When the (110) surface of RhPt4Al5 (P4/m, no. 83) (t_film = 4.8 Å) is calculated with HSE, the density of states within about 0.2 eV of the Fermi level is 0.366 states/eV per atom. When undoped LuVO4 (I41/amd) is measured, the band gap is 3.87 eV (luminescence excitation spectra). When strontium at the vanadium position (Sr_{V}) in scheelite-type LuVO4 (I4_1/a, no. 88) (1-in-8 replacement) is calculated with r²SCAN, the computed widest gap near the Fermi level is 1.705 eV and the computed gap between filled and empty levels is 0.073 eV.